hexagonal W2MoReS8 (space group P-6m2, hexagonal) by PBE+D3(BJ) => cell volume per atom 17.2 Å^3/atom
AgBP2S6, two-dimensional crystal, +1.5% biaxial strain in its plane by PBEsol+D3 (remark: doubtful: it relaxed to a cell whose proportions differ from the given one's by over 8%) => ionization potential 5.50 eV
cubic calcium titanate (CaTiO3) (space group Pm-3m, cubic) by PET-OMAD-S (machine-learned potential) => K_0 183 GPa; vs expt.: CaTiO3 (orthorhombic perovskite, Pnma): bulk modulus 170.9 GPa (single crystal, single-crystal XRD equation of state)
trigonal diniobium carbide (Nb2C) (space group P-3m1, trigonal) by DFT-PBEsol => cell volume per atom 13.8 Å^3/atom